First-principles data

crystal; symmetry; case; functional; result; expt.
CuAu-I Ga0.5Al0.5As; -; +1.2% (110) biaxial strain; PBEsol; "lattice constant a 4.025 Å; lattice constant c 5.749 Å; density 4.397 g/cm³; mean distance to the nearest neighbour 2.471 Å; shortest distance from As to its first shell of neighbours 2.469 Å; longest distance from As to its first shell of neighbours 2.477 Å"; -
tetragonal Sn2Si; No. 141; -; GFN1-xTB (tight binding); energy of mixing from Sn and Si in the I41/amd structure -141.1 meV/atom; -
Ge; -; -; GFN1-xTB (tight binding); "density of states within about 0.4 eV of the Fermi level 0.061 states/eV per atom; shear modulus (Hill average) 32.62 GPa; Young's modulus (Hill average) 84.61 GPa; elastic constant C11 103.8 GPa; elastic constant C12 52.28 GPa; elastic constant C44 38.22 GPa"; shear modulus = 54.5 GPa (isotropic aggregate from single-crystal data), Young's modulus = 130 GPa, C11 = 129 GPa (diamond), C12 = 48.2 GPa (single crystal), C44 = 68 GPa (diamond, 300 K)
Ti2AlB; P63/mmc; -; r2SCAN; theoretical band gap 0.0 eV; -
Hf; Fm-3m; -; PBEsol; volume 22 Å³/atom; Hf (P63/mmc): volume = 22.38 Å³/atom (diffraction)
C54 TiSi2; -; P = 2 GPa; PBE; volume 14 Å³/atom; TiSi2 (Fddd) at ambient pressure: volume = 14.14 Å³/atom (diffraction)
rhombohedral AlBNP; No. 160; applied [1-100]–[0001] shear of +1.5%; PBE0@PBE; theoretical smallest direct gap 3.192 eV; -
cubic Li2O; No. 225; -; PET-OMat-S (machine-learned potential); "mean lattice thermal conductivity at 300 K 20.12 W/(m K); mean lattice thermal conductivity at 300 K with a single isotope of each element 20.83 W/(m K)"; -
cubic BAs; No. 216; -1.2% (110) biaxial strain; LDA; theoretical smallest direct gap 3.267 eV; unstrained BAs (F-43m): smallest direct gap = 4.12 eV (298 K, ellipsometry)
cubic BN; -; -3% axial strain along [110] at fixed cross-section; HSE06; theoretical band gap 5.6 eV; unstrained BN (zincblende, F-43m): band gap = 6.4 eV (300 K)
TaRuCo2; P4/mmm; -; PBE; "elastic constant C13 185.3 GPa; elastic constant C33 371.1 GPa; elastic constant C44 174.2 GPa; Poisson's ratio (Hill average) 0.284; longitudinal speed of sound in a polycrystal 5.793 km/s; transverse speed of sound in a polycrystal 3.181 km/s"; -
marcasite-type OsP2; No. 58; -; PBEsol; volume 15 Å³/atom; volume = 14.64 Å³/atom (diffraction)
rhombohedral CaCN2; No. 166; -; PBEsol; volume 14 Å³/atom; volume = 14.54 Å³/atom (diffraction)
cubic ordered Cs0.25Na0.75Cl; No. 221; -; PBEsol; "mean electronic relative permittivity 2.518; long-wavelength refractive index (mean over directions) 1.587; birefringence (extraordinary less ordinary index) 0.000"; -
tetragonal AgMo3; No. 123; -; PBEsol; lowest optical phonon at the zone centre (negative if imaginary) 146.4 cm⁻¹; -
hexagonal NiSe; P63/mmc; -; PBEsol; bulk modulus 138 GPa; -